Simulation summary

Pt4ZnIn2Ga (Fmm2) by PET-OMAD-S (machine-learned potential) -> volume per atom 15.8 Å³/atom
K2VBr6 (Fm-3m), (111) surface, 11.7 Å film by BEEF-vdW (remark: doubtful: it includes the strain energy of another functional's geometry) -> surface energy γ 0.11 J/m2
Ba2CaAg2S4 (C2/m) by HSE06 hybrid DFT -> theoretical E_g 2.46 eV
intermetallic Ag2Cu2In(10-11) surface (R-3m), 10.0 Å film by r2SCAN+D4 -> mean density of states in a window of roughly ±0.2 eV centred on E_F 0.279 states/eV per atom
WMo2O6 (P42/mnm) by r2SCAN+rVV10 -> formation energy per atom -2.09 eV per atom
γ-GaSe, Ga-site Sc (ScGa) (site 2 of 2), 1 in 14 by HSE06+D3(BJ) -> theoretical maximum gap around the Fermi energy 1.765 eV, theoretical gap between the highest occupied and lowest unoccupied levels 1.765 eV; vs lab value: undoped GaSe (R3m): band gap = 2.0 eV
Ir6Al2B (Fm-3m), (111) surface, 4.5 Å film by r2SCAN meta-GGA -> mean density of states in a window of roughly ±0.2 eV centred on E_F 0.865 states/eV per atom
MgLaPt4Al2 (R-3m), Si substituting for Al, 1 in 8 by MACE-MPA-0 (machine-learned potential) -> substitutional energy 0.68 eV
K2NaNbO4 (I-4), (100) surface, 8.6 Å film by HSE06 hybrid DFT -> theoretical E_g 4.51 eV
Ba2Sc2Sb2P (I4/mmm), neutral Sc-on-Sb antisite (ScSb), 35-atom cell by TM -> mean density of states in a window of roughly ±0.4 eV centred on E_F 0.927 states/eV per atom
titanium cobalt sulfide (Ti3CoS6) (R-3), neutral Co-on-S antisite (CoS), 30-atom cell by r2SCAN meta-GGA -> spin polarization near E_F -25.32 %, cell spin magnetic moment 5.771 μ_B, maximum atom-resolved spin moment 2.057 μ_B
Fe3C-type Pt3Si, Si-site Ge (GeSi), 1 in 8 by r2SCAN meta-GGA -> lattice parameter a 5.659 Å, lattice constant b 7.596 Å, lattice parameter c 5.554 Å, average distance from the dopant site to its 6 nearest neighbors 2.495 Å, per-atom volume change ΔV/V_0 0.558 %
calcium lanthanum selenide (CaLa3Se4) (Cmmm), neutral native Se interstitial (Se_i), 32-atom cell by r2SCAN+D3(BJ)-ATM+SOC -> mean density of states in a window of roughly ±0.4 eV centred on E_F 0.433 states/eV per atom
intermetallic Fe4Ni5 (I4/mmm) by EAM (force field) (remark: without LO-TO splitting) -> ω_max(Γ) 405 cm⁻¹
intermetallic HfRh4Ga3 (P4/mmm), neutral vacancy on the Ga sublattice (VGa) (site 3 of 3), 32-atom cell, from the pure elements by r2SCAN+SOC -> energy of formation 1.41 eV
Zn4SSe3 (P-43m), As substituting for S, 1 in 4 by DFT-LDA (remark: doubtful: it includes the strain energy of another functional's geometry) -> substitutional energy 2.38 eV